hexagonal RbTlSc2S4 (P-6m2) by LDA -> average volume per atom 22.1 Å³/atom
trigonal Ca2SeF2 (P-3m1) by SevenNet-l3i5 (machine-learned potential) -> average volume per atom 19.1 Å³/atom
WS2 (P-6m2), +1.5% biaxial strain in the (0001) plane by CHGNet 0.3.0+D3(BJ) (machine-learned potential) -> average volume per atom 18.3 Å³/atom [measured: unstrained WS2 (R3m): volume 17.74 Å³/atom (diffraction)]
cubic NbAgCu4 (F-43m) by r2SCAN -> VRH Poisson's ratio 0.306, aggregate compressional wave velocity V_P 5.347 km/s, aggregate shear-wave velocity V_S 2.829 km/s, Debye temperature from elastic constants 397.5 K
orthorhombic Zr3NiGe2Si2 (Pmm2), at 5 GPa by r2SCAN -> a 3.779 Å, b-axis lattice constant 6.988 Å, unit cell dimension c 5.016 Å, ρ_calc 6.691 g/cm³, average nearest-neighbor distance ⟨d_NN⟩ 2.535 Å, distance from nickel to the closest atom in its first coordination shell 2.376 Å
NaYbSe2 (P63/mmc) by PET-OMat-S (machine-learned potential) -> average volume per atom 25.7 Å³/atom [measured: NaYbSe2 (R-3m): volume 24.67 Å³/atom (298 K, diffraction)]
monoclinic La8As2Te4SeS (C2/m) by PET-OMat-S (machine-learned potential) -> enthalpy of formation -1.74 eV atom⁻¹
orthorhombic Sr2Cu2SnGe3 (Amm2) by OFR2 (remark: doubtful: it includes the strain energy of another functional's geometry) -> enthalpy of formation -0.44 eV atom⁻¹
trigonal Zr2PdMn3Al2 (P3m1) by HSEsol -> computed bandgap 0.00 eV
tetragonal CdCu2I4 (I-42m) by HSE06 -> computed smallest valence-to-conduction band gap at the same k-point 2.660 eV, Voigt–Reuss–Hill shear modulus 8.94 GPa, E_VRH 22.75 GPa, elastic stiffness constant C11 24.49 GPa, elastic stiffness constant C12 14.31 GPa, elastic stiffness constant C13 12.48 GPa
Pd5AuSn3 (P63/mcm) by r2SCAN -> density of states N(E) averaged over approximately E_F ± 0.4 eV 0.318 states/eV per atom
orthorhombic Ni2In3Bi (Fmm2) by r2SCAN -> enthalpy of formation -0.05 eV atom⁻¹
C14H20AgF12N2O2 (P2/c) by r2SCAN+D3(BJ) -> ρ_calc 1.983 g/cm³, average nearest-neighbor distance ⟨d_NN⟩ 1.205 Å, a 12.31 Å, b-axis lattice constant 6.579 Å, unit cell dimension c 14.01 Å, β angle of the conventional unit cell 120.5 degrees
orthorhombic Sn2Si2CGe3 (Cmm2) by r2SCAN -> largest Sn–ligand distance in the first coordination shell 2.592 Å
Cu2RhCo4Ni (P4/mmm) by r2SCAN -> elastic stiffness constant C44 107.6 GPa, largest local magnetic moment (spin contribution) 2.045 μ_B, atomic orbital magnetic moment (most magnetic element) 0.090 μ_B
trigonal CsHgGaF6 (P312), +1.5% shear strain between [11-20] and [1-100] by r2SCAN -> computed smallest valence-to-conduction band gap at the same k-point 3.763 eV